W was studied in WC, where its density of states within about 0.2 eV of the Fermi level equals 0.459 states/eV per atom and its mean Fermi velocity equals 8.046 10⁵ m/s.
Ge6 Ni2 Ru1 (space group P-3m1, No. 164) (lattice fixed to that of RuNi2Si6) was studied in LAK, where its density of states within about 0.2 eV of the Fermi level equals 0.256 states/eV per atom.
Within GGA-PBEsol, C3 Nb2 Ta1 (space group Amm2, No. 38) is found to have a density of states within about 0.2 eV of the Fermi level of 0.798 states/eV per atom.
Within GGA-PBEsol, InSbNAs (space group P3m1) (on the lattice of InGaNAs) is found to have a density of states within about 0.2 eV of the Fermi level of 0.352 states/eV per atom.
Within r²SCAN+rVV10, Co2 Nb1 Ni1 (space group P4/mmm, No. 123) is found to have a density of states within about 0.2 eV of the Fermi level of 0.327 states/eV per atom, a mean Fermi velocity of 3.612 10⁵ m/s, a spin polarisation near the Fermi level of -78.03 % and a largest spin moment on one atom of 0.655 μB.
Se4 Sn1 Zr1 (space group Cmmm, No. 65) was studied in WC, where its density of states within about 0.2 eV of the Fermi level equals 0.202 states/eV per atom.
Within GGA-PBEsol, NiFe (space group R-3m) (+0.5% biaxial strain in the (0001) plane) is found to have a density of states within about 0.2 eV of the Fermi level of 0.906 states/eV per atom, a mean Fermi velocity of 3.427 10⁵ m/s, a spin polarisation near the Fermi level of -49.86 %, a largest spin moment on one atom of 2.405 μB and a mean in-plane stress, positive in tension of 2.100 GPa. As measured, unstrained Fe0.5Ni0.5 (alloy, Fm-3m) has an ordered moment of 2.6 μB (for Fe, neutron diffraction and magnetometry).
Within GGA-PBE, Hf1 N2 O1 Ti2 (space group I4mm, No. 107) (under biaxial strain of -4.5% in the (001) plane) is found to have a density of states within about 0.2 eV of the Fermi level of 0.343 states/eV per atom.
Within GGA-PBEsol, C2 Ge2 Si3 Ta1 (space group Cmm2, No. 35) (at p = 5 GPa) is found to have a density of states within about 0.2 eV of the Fermi level of 0.319 states/eV per atom.
C3 Ta2 V1 (space group Immm, No. 71) was studied in GGA-PBEsol, where its density of states within about 0.2 eV of the Fermi level equals 0.426 states/eV per atom.
As1 Cd2 In1 O2 (space group I4/mmm, No. 139) was studied in GGA-PBE, where its density of states within about 0.2 eV of the Fermi level equals 0.118 states/eV per atom.
Within LDA, Te8 W1 Zr1 (space group P422, No. 89) is found to have a density of states within about 0.2 eV of the Fermi level of 0.306 states/eV per atom.
Ni3 Ru1 Si4 (space group Pm, No. 6) was studied in GGA-PBE, where its density of states within about 0.2 eV of the Fermi level equals 0.230 states/eV per atom.
Within LAK, Ag7 Au1 In1 Sn1 (space group Pm, No. 6) is found to have a density of states within about 0.2 eV of the Fermi level of 0.315 states/eV per atom.
Within r²SCAN, FeAl (space group Pm-3m) is found to have a density of states within about 0.2 eV of the Fermi level of 1.025 states/eV per atom, a mean Fermi velocity of 3.214 10⁵ m/s, a spin polarisation near the Fermi level of -81.46 % and a largest spin moment on one atom of 0.863 μB. When it is measured, the ordered moment is 0 μB (for Fe).
A sheet of ZrMoS4 (+1% biaxial strain in its plane) was studied in GGA-PBEsol, where its density of states within about 0.2 eV of the Fermi level equals 0.593 states/eV per atom, its energy relative to the unstrained cell equals 2.442 meV/atom and its mean in-plane stress, positive in tension equals 1.282 N/m.
Within WC, MnP-type NiSi (under biaxial strain of -3% in the (010) plane) (remark: doubtful: the k-mesh, or the interpolation on it, may be too coarse) is found to have a density of states within about 0.2 eV of the Fermi level of 0.231 states/eV per atom.
As1 Ni1 S3 (space group C2/m, No. 12) (lattice fixed to that of NiPS3) was studied in r²SCAN+rVV10, where its density of states within about 0.2 eV of the Fermi level equals 0.776 states/eV per atom.
Within GGA-PBEsol, Ni1 Sn2 Zn1 (space group P-3m1, No. 164) is found to have a density of states within about 0.2 eV of the Fermi level of 0.384 states/eV per atom and a mean Fermi velocity of 8.914 10⁵ m/s.
Within GGA-PBE, Cu1 Ni1 Rh2 (space group Cm, No. 8) (+0.75% uniaxial strain parallel to [100]) is found to have a density of states within about 0.2 eV of the Fermi level of 1.471 states/eV per atom and a mean Fermi velocity of 2.061 10⁵ m/s.
Within GGA-PBEsol, O5 Rb2 Sn2 (space group P4/mmm, No. 123) (+2.4% uniaxial strain parallel to [100]) is found to have a density of states within about 0.2 eV of the Fermi level of 0.090 states/eV per atom, an energy relative to the unstrained cell of 1.660 meV/atom and a uniaxial stress, positive in tension of 1.809 GPa.
ordered Hf0.5Zr0.5N (space group P4/mmm, No. 123) (at p = 6 GPa) was studied in RPBE, where its density of states within about 0.2 eV of the Fermi level equals 0.318 states/eV per atom and its mean Fermi velocity equals 9.833 10⁵ m/s.
Within GGA-PBEsol, B2 Ta1 Zr1 (space group P4/mmm, No. 123) (lattice fixed to that of ZrTaC2) is found to have a density of states within about 0.2 eV of the Fermi level of 0.283 states/eV per atom and a mean Fermi velocity of 8.239 10⁵ m/s.
Pt2GeSi (space group P21/m) (on the lattice of Ni2GeSi) was studied in MS2, where its density of states within about 0.2 eV of the Fermi level equals 0.193 states/eV per atom.